DFT results

- orthorhombic tridymite (SiO2) [C2221], +1% uniaxial strain along [010]: DFT-PBE unit-cell parameter a 5.047 Å, cell parameter along the b axis 9.013 Å, c-axis length 8.362 Å, crystal density 2.098 g/cc, mean nearest-neighbour distance 1.621 Å, minimum first-shell coordination distance d_min of Si 1.616 Å [experimental value: SiO2 (C2221): a = 5.034, b = 8.755, c = 8.212 Å (diffraction, on the paper's own axes); unstrained SiO2 (α-tridymite, C2221): density = 2.26 g/cm³ (natural mineral)]
- Na2NbBiO6 [R-3]: revPBE mean atomic volume 13.4 Å³/atom
- Ge3SiO8 [C2]: DFT-r2SCAN harmonic mean of the directional hole effective masses 2.932 m0
- CdZnSn2O6 [R3]: PBE0@PBE theoretical Eg^dir 3.450 eV
- Y2Sc2InN5 [I4mm]: DFT-HSE06 theoretical Eg^dir 1.315 eV
- Mg3NiCr8O16 [Cm]: PBE+U unit-cell parameter a 10.31 Å, cell parameter along the b axis 6.032 Å, c-axis length 10.31 Å, lattice angle β of the conventional cell 108.9 degrees
- HfVC [P3m1]: DFT-PBE formation enthalpy -0.48 eV per atom
- ScInO3 [R-3], (0001) biaxial strain, ε = -0.5%: DFT-PBEsol (remark: without LO-TO splitting) highest-frequency Γ mode without LO–TO splitting 611 cm-1
- BaTiO3 [Amm2], +3% [100] uniaxial strain: DFT (LDA) electron band mass 0.82 m0 [experimental value: unstrained BaTiO3 (phase not stated): electron mass = 10 m_e (smallest effective mass, slightly oxygen-deficient)]
- SrSnS2 [P21/c]: DFT-PBEsol formation enthalpy -1.36 eV per atom
- Pt4GeSi [C2/m]: DFT-PBE electronic DOS in a window of about ±0.2 eV centered on the Fermi energy 0.249 states/eV per atom
- InP [R-3m]: r²SCAN+D3(BJ)+SOC arithmetic mean of the Voigt and Reuss shear moduli 34.18 GPa, aggregate Young's modulus Y (VRH) 86.94 GPa, c11 111.6 GPa, c12 40.48 GPa, c13 29.27 GPa [experimental value: InP (F-43m): shear modulus = 33 GPa; InP (zincblende, F-43m): Young's modulus = 93.8 GPa (isotropic polycrystal average)]
- WMoS4, sheet: DFT-PBEsol E_vac − E_CBM 4.21 eV
- Rh3Si2 [P-3m1], (0001) biaxial strain, ε = -1%: DFT-r2SCAN unit-cell parameter a 3.928 Å, c-axis length 5.123 Å, crystal density 8.852 g/cc, mean nearest-neighbour distance 2.385 Å, minimum first-shell coordination distance d_min of Si 2.359 Å, longest Si–neighbour distance in the first coordination sphere 2.712 Å
- Zr3Ti4N7 [C2/m], -1.6% [001] uniaxial strain: DFT-PBEsol unit-cell parameter a 10.29 Å, cell parameter along the b axis 3.098 Å, c-axis length 9.137 Å, crystal density 6.455 g/cc, mean nearest-neighbour distance 2.132 Å, minimum first-shell coordination distance d_min of N 2.113 Å
- TaWCN [P4/mmm]: DFT (LDA) electronic DOS in a window of about ±0.2 eV centered on the Fermi energy 0.513 states/eV per atom, Fermi velocity averaged over the Fermi surface 6.462 10⁵ m/s
- c-ZrO2: DFT-PBE lowest zone-centre optic mode frequency (negative when imaginary) 220.5 cm-1
- In2GaAlSe6 [P-6m2]: DFT-PBEsol mean atomic volume 24.3 Å³/atom
- Y2TiAlO6 [P4/mmm]: SevenNet-l3i5 (machine-learned potential) lowest zone-centre optic mode frequency (negative when imaginary) -258.9 cm-1
- AgBiO2 [Pmc21], (001) biaxial strain, ε = +2%: HSE06@PBE theoretical Eg^dir 1.770 eV
- InScGaAlO6 [R3]: SevenNet-0 (machine-learned potential) formation enthalpy -2.48 eV per atom
- NbW2Mo2Si10 [Fmmm], +1.6% biaxial strain in the (100) plane: DFT-PBE electronic DOS in a window of about ±0.4 eV centered on the Fermi energy 0.222 states/eV per atom
- ZrOS [F-43m]: PBE0@PBE theoretical energy gap 3.35 eV
- SnGeSi [P3m1], +1.2% [0001] uniaxial strain: DFT-r2SCAN electronic DOS in a window of about ±0.2 eV centered on the Fermi energy 0.020 states/eV per atom, strain-induced change in total energy 1.422 meV per atom, tension-positive uniaxial stress 1.559 GPa